DFT results

Crystal	Space group	Theory	Mean atomic volume [Å3/atom]	lab value
Mg3SnO5	C2/m	DFT (r2SCAN)	10.9	-
monoclinic IrBi2Se5	C2/m, monoclinic	HSE06+D3	24.3	-
NaMg5Ni2O8	Immm	r2SCAN+U	9.3	-
monoclinic TiGaAsO6	P2_1/c, monoclinic	r2SCAN+rVV10	9.7	-
tetragonal aluminum orthoarsenate (AlAsO4)	P-42_1m, tetragonal	DFT (r2SCAN)	8.9	AlAsO4 (P3121): volume 13.66 Å³/atom (diffraction)
monoclinic Mg5SiP2	C2, monoclinic	r2SCAN+rVV10	21.5	-
miguelromeroite (Mn5(HAsO4)2(AsO4)2·4H2O)	-	r2SCAN+U	10.5	-
Ca3YAlTi3O12	P1	B3LYP	11.1	-
triclinic TaInTl2S5	P-1, triclinic	DFT (r2SCAN)	27.7	-
tetragonal In2Mn3Cr3	P4/mmm, tetragonal	DFT (r2SCAN)	16.4	-
BiCuTiO4	Cmme	r2SCAN+rVV10	13.0	-
tetragonal PbSr2TeSe2	I4/mmm, tetragonal	r2SCAN+rVV10	32.0	-